WC predicts that CoCuSn₂ in Pnnm, no. 58 has a lowest zone-center optical phonon frequency (negative if imaginary) of 68.37 cm-1. HSE06@PBE predicts that P2O5 in Fdd2 has a calculated Eg of 7.60 eV. Experimentally, P2O5 (amorphous) has an optical gap of 8.6 eV (UV absorption edge). PBE predicts that Ba₃O₉RuTi₂ in P4/mmm, no. 123 has a spin polarization near the Fermi level of 4.90 %. PBEsol predicts that ordered Zn₀.₇₅Hg₀.₂₅S in P3m1, no. 156 has a volume of 20.7 Å^3/atom. PBEsol predicts that ordered HgS₀.₅Se₀.₅ in P3m1, no. 156 (remark: doubtful) has a c of 13.92 Å. SevenNet-0 (machine-learned potential) predicts that rutile VO2 in P42/mnm (remark: doubtful: it relaxed to a cell whose proportions differ from the given one's by over 8%) has a volume of 10.3 Å^3/atom. When it is measured, the volume is 9.77 Å³/atom (diffraction). PBEsol gives Ge₂NbSi₂W in Cm, no. 8 (-1% biaxial strain in the (001) plane) a volume of 14.5 Å^3/atom. LDA predicts that O₆Si₂Zr in C222, no. 21 has a volume of 16.9 Å^3/atom. PBEsol predicts that MoN₂Zr₃ in Imm2, no. 44 has a density of states N(E) averaged over approximately EF ± 0.2 eV of 0.546 states/eV per atom. SCAN predicts that lithium hexafluorozirconate (Li₂ZrF₆) in P-31m, no. 162 (+0.5% biaxial strain in the (0001) plane) (remark: doubtful) has a hole conductivity effective mass (directional harmonic mean) of 2.190 m_0. AM05 predicts that CoNiSiSn in P4mm, no. 99 (-0.5% biaxial strain in the (001) plane) has a mean Fermi velocity ⟨vF⟩ of 3.342 10⁵ m/s, an E_strain of 0.385 meV/atom and a mean in-plane normal stress in the tension-positive convention of -0.651 GPa. r2SCAN+rVV10 gives RbCuMnN2 in P-4m2 (at 6 GPa) a magnetic moment of 0.60 μB/atom. r2SCAN predicts that NbO₆PbSr₂ in P4/mmm, no. 123 has a density of 6.417 g cm⁻³, a mean nearest-neighbor separation of 2.213 Å, a unit-cell parameter a of 4.180 Å, a c of 8.461 Å and a ⟨d⟩ from the Pb site to its 6 NNs of 2.164 Å. PBE predicts that AsCr₂ in P4/nmm, no. 129 has a density of states N(E) averaged over approximately EF ± 0.4 eV of 0.894 states/eV per atom and a maximum site-projected spin moment of 1.232 Bohr magnetons. Experiment gives AsCr2 (P4/nmm) an ordered moment of 0.4 μB (Cu2Sb type, for Cr, site M(I)). r2SCAN gives O₄RuSrZn in I4mm, no. 107 a density of states N(E) averaged over approximately EF ± 0.2 eV of 0.439 states/eV per atom. rigid-ion Morse (force field) predicts that SnZr2O6 in C2 (remark: doubtful) has a bulk modulus of 75 GPa.